Calculated properties

In4SeS3 [P1] was studied in HSE06+D3 (remark: doubtful: it relaxed to a cell whose proportions differ from the given one's by over 8%), where its calculated band gap equals 2.45 eV.
the Rb2PdH4 (100) surface [P42/mnm] (d_slab = 8.7 Å) was studied in HSE06, where its calculated band gap equals 4.00 eV.
CrCo2 [Cmcm] was studied in HSE06, where its calculated band gap equals 0.00 eV.
Within r2SCAN+rVV10, the (110) surface of Zr2Ni2GaSb [I-42d] (4.2 Å film) (remark: doubtful: the gap is so narrow that the bands may be crossed or inverted) is found to have a calculated band gap of 0.06 eV.
A film, in (001) orientation, of VMo (≈12-Å-thick layer, film plane {100} in the underlying cubic frame, outermost Mo exchanged for W) was studied in HSE06, where its calculated band gap equals 0.00 eV.
the Ge2Si7C (11-20) surface [R3m] (d_slab = 5.6 Å) was studied in PBEsol, where its calculated band gap equals 0.00 eV.
Within OFR2, BiS2 (bismuth disulfide) [C2/m] is found to have a calculated band gap of 1.19 eV. As measured, BiS2 (C2/m) has a band gap of 1.1 eV (monoclinic high-pressure phase, powder, UV-Vis-NIR spectroscopy).
Within revTPSS, GeSbTe3 [P21/m] is found to have a calculated band gap of 0.00 eV.
Within HSEsol, the SrPdSi3 (100) surface [I4mm] (d_slab = 6.4 Å) is found to have a calculated band gap of 0.00 eV.
Within HISS, the Y8RuCu2 (100) surface [C2/m] (d_slab = 8.1 Å) is found to have a calculated band gap of 0.00 eV.
An ultrathin sheet of MnRuSe2 [P-4m2] (number of layers: 4) was studied in PBEsol+DMFT, where its calculated band gap equals 0.00 eV.
Within r2SCAN+D3(BJ), an ultrathin sheet of ZnPS3 [R-3] (number of layers: 4) is found to have a calculated band gap of 2.60 eV. As measured, bulk ZnPS3 (C2/m) has a band gap of 3.5 eV.